Computed values

CsAgF3 perovskite (I4/mcm, no. 140), +1.5% uniaxial deformation along [110]; GGA-PBE; atomic volume 18.9 Å³/atom; vs experiment: unstrained CsAgF3 (I4/mcm): volume = 17.94 Å³/atom (diffraction)
SiGe (Pmma); BLYP; atomic volume 23.2 Å³/atom
MnCoSn2O6 (R3); MACE-MPA-0 (machine-learned potential); atomic volume 12.2 Å³/atom
KTaS3 (R3m, no. 160), at a pressure of 8 GPa; PET-OMAD-S (machine-learned potential) (remark: doubtful); atomic volume 20.5 Å³/atom
PbGeCO6 (P2, no. 3), at a pressure of 5 GPa; GGA-PBE; atomic volume 13.2 Å³/atom
TaWN2 (Pmm2, no. 25), ordered Pmm2 structure with 17% unlike-atom pairs; PET-MAD-S 1.6 (machine-learned potential); atomic volume 10.4 Å³/atom
Ba2STe (R-3m), +1.5% biaxial strain in the (0001) plane; r²SCAN; atomic volume 38.8 Å³/atom
MgZnGe2Sb4 (I-4, no. 82); GGA-PBEsol; atomic volume 29.7 Å³/atom
Al3P2Sb (P3m1); GGA-PBEsol; atomic volume 23.2 Å³/atom
Sn3Ge3N8 (R3), -0.8% biaxial strain in the (0001) plane; PET-OMat-S (machine-learned potential); atomic volume 13.4 Å³/atom
L12 PtNi3 (Pm-3m); GGA-PBE; atomic volume 12.2 Å³/atom
Fe5Si3 (P63/mcm, no. 193); GGA-PBE; atomic volume 11.4 Å³/atom; vs experiment: volume = 11.58 Å³/atom (diffraction)
Cu2ZnTiS4 (I-42m); vdW-DF-cx; atomic volume 18.7 Å³/atom
ZrTi (Pm-3m, no. 221), at a pressure of 5 GPa; PET-OMat-S (machine-learned potential); atomic volume 19.0 Å³/atom
TiSiO4 (titanium orthosilicate) (F-43m, no. 216), at a pressure of 5 GPa; rigid-ion Morse (force field); atomic volume 19.2 Å³/atom
MgIn2SiO6 (P-6m2, no. 187); vdW-DF-C09; atomic volume 11.7 Å³/atom
Cd5HgS3Te3 (P3m1, no. 156), -1% (11-20) biaxial strain; GGA-PBE; atomic volume 30.9 Å³/atom
Ge3Si3N8 (Pm, no. 6), +0.8% (010) biaxial strain; GGA-PBEsol; atomic volume 11.5 Å³/atom
WTi3O8 (Cm, no. 8), -0.8% (001) biaxial strain; LDA; atomic volume 10.9 Å³/atom
BaSrHfTiO6 (F-43m, no. 216); r²SCAN; atomic volume 13.3 Å³/atom
Nb2O5 (Pbam), +0.75% biaxial strain in the (001) plane; r²SCAN; atomic volume 17.5 Å³/atom; vs experiment: unstrained Nb2O5 (C2/c): volume = 11.91 Å³/atom (diffraction)
Ta2NbWO8 (Imm2, no. 44), -1.6% (001) biaxial strain; GGA-PBEsol; atomic volume 11.4 Å³/atom
MoO3 (molybdic oxide) (Ama2, no. 40); PBE+D3(BJ); atomic volume 15.5 Å³/atom; vs experiment: MoO3 (Pnma): volume = 12.69 Å³/atom (diffraction)
FePtPd3Ni3 (P-4m2, no. 115); GGA-PBE; atomic volume 13.5 Å³/atom